double perovskite Ba2MgMoO6
functional: GW (G0W0 from r²SCAN)
theoretical band gap: 3.80 eV
measured: band gap = 2.7 eV (powder, diffuse reflectance)

Y5Pt2As [I4/mcm]
functional: r2SCAN meta-GGA
colour CIELAB (L*): 73
colour CIELAB (a*): 3
colour CIELAB (b*): 11
colour CIELAB (C*): 12